Q: What does BLYP give for the (11-20) surface of LaYO3 (P3m1) (7.6 Å film)?
A: The electron affinity (EA) is 1.21 eV.

Q: What does PBE give for the (11-20) AgSbSeTe surface (P3m1, no. 156) (8.5 Å film)?
A: The electron affinity (EA) is 4.20 eV.

Task: estimate the r2SCAN result for the (100) monoclinic gallium(III) oxide surface (12.1 Å film).
Answer: electron affinity (EA) 4.80 eV
When it is measured, the electron affinity is 4 eV (single crystal, (100) face, photoemission spectroscopy).

Task: estimate the PBE result for the (11-20) surface of InGaPSb (R3m) (6.4 Å film).
Answer: electron affinity (EA) 4.65 eV

Q: What does PBE give for a thin (100)-oriented layer of AuRbS (about 10 Å thick, with Tl for the outermost Au)?
A: The electron affinity (EA) is 4.37 eV.

Q: What does PBE give for a 2D slab of ordered PtTe0.5S0.5Se (remark: doubtful)?
A: The electron affinity (EA) is 4.19 eV.

Q: What does PBEsol+D3(BJ) give for the (010) surface of Sn2SiGe3 (Cm) (6.3 Å film, hydrogen-capped)?
A: The electron affinity (EA) is 3.46 eV.

Task: estimate the PBE0@PBE result for the (110) ordered Mg0.5Cd0.5Se surface (I-42d, no. 122) (8.5 Å film).
Answer: electron affinity (EA) 3.41 eV

Task: estimate the PBEsol+D3(BJ) result for a 2D slab of FH3O (Pnma, no. 62) (2 layers).
Answer: electron affinity (EA) 1.88 eV

Task: estimate the PBE result for the (100) scrutinyite-type stannic oxide surface (7.1 Å film).
Answer: electron affinity (EA) 6.44 eV
When SnO2 (P42/mnm) is measured, the electron affinity is 4.8 eV.

Task: estimate the PBE result for the (110) surface of Ba2YTaO6 (Fm-3m) (6.0 Å film).
Answer: electron affinity (EA) 2.86 eV

Q: What does HSE06@PBE give for the (0001) Mg2O8Pt3 surface (R-3m, no. 166) (9.7 Å film)?
A: The electron affinity (EA) is 4.80 eV.

Q: What does PBEsol give for the (11-20) surface of Na3LiS4 (P-6m2) (4.3 Å film)?
A: The electron affinity (EA) is 2.26 eV.

Task: estimate the PBE+D3 result for a sheet of CdCl2 (P-4m2) (1 layer).
Answer: electron affinity (EA) 4.20 eV

Q: What does LDA give for a sheet of Bi2Te2Se (R-3m) (3 layers)?
A: The electron affinity (EA) is 4.86 eV.

Task: estimate the HSE06@PBE result for the (100) surface of CdZn2S2Se (Imm2) (8.0 Å film).
Answer: electron affinity (EA) 3.78 eV

Q: What does PBEsol+D3 give for a sheet of ZnGeBr6 (R3) (5 layers) (remark: doubtful)?
A: The electron affinity (EA) is 5.70 eV.

Task: estimate the rev-vdW-DF2 result for a sheet of GeSb2S2Te2 (R3m) (2 layers) (remark: doubtful).
Answer: electron affinity (EA) 6.17 eV

Task: estimate the rev-vdW-DF2 result for a sheet of 1T-PtS2 (P-3m1) (2 layers).
Answer: electron affinity (EA) 4.99 eV

Task: estimate the rVV10 result for a 2D slab of H2O6P2Zr (P-3m1, no. 164) (2 layers).
Answer: electron affinity (EA) 2.33 eV

Q: What does PBE give for the (111) α-lithia surface (13.4 Å film)?
A: The electron affinity (EA) is 0.98 eV.

Q: What does HSE06 give for a 2D slab of GST124 (R3m, no. 160) (1 layer) (remark: doubtful)?
A: The electron affinity (EA) is 4.77 eV.

Q: What does PBE give for the (11-20) ordered ZnSe0.2Te0.8 surface (R3m, no. 160) (8.5 Å film)?
A: The electron affinity (EA) is 3.29 eV.

Q: What does PW91 give for the (11-20) AsK4PZn surface (R3m, no. 160) (5.6 Å film)?
A: The electron affinity (EA) is 0.62 eV.

Task: estimate the LDA result for a 2D slab of ordered YBiSe1.5Te1.5 (Cm, no. 8) (1 layer) (remark: doubtful).
Answer: electron affinity (EA) 3.75 eV

Task: estimate the HSE06@PBE result for the (001) B1 potassium iodide surface (7.2 Å film).
Answer: electron affinity (EA) 1.61 eV
In the lab, KI (Fm-3m) shows an electron affinity of 1.1 eV.

Q: What does PBEsol give for the (001) orthorhombic tin(II) fluoride surface (12.4 Å film) (remark: doubtful: the cells may differ in a second way, such as a distortion that only some of them made, so their differences needn't come from the stated change)?
A: The electron affinity (EA) is 2.30 eV.

Q: What does PBEsol give for a 2D slab of BiSbSnTe4 (remark: doubtful)?
A: The electron affinity (EA) is 4.35 eV.

Task: estimate the LAK result for the (110) surface of AlN (F-43m) (9.3 Å film).
Answer: electron affinity (EA) 2.70 eV
As measured, AlN (phase not stated) has an electron affinity of 1.9 eV (clean surface, approximate).

Task: estimate the HSE06 result for a thin (110)-oriented layer of potassium fluorosilicate (about 12 Å thick, with Br for the outermost F).
Answer: electron affinity (EA) 2.06 eV

Q: What does revTPSS give for the (010) AlIn2N3 surface (Imm2, no. 44) (20.3 Å film)?
A: The electron affinity (EA) is 4.51 eV.

Q: What does TPSS give for the (110) tetraindium triselenide surface (Pnnm, no. 58) (9.3 Å film)?
A: The electron affinity (EA) is 4.31 eV.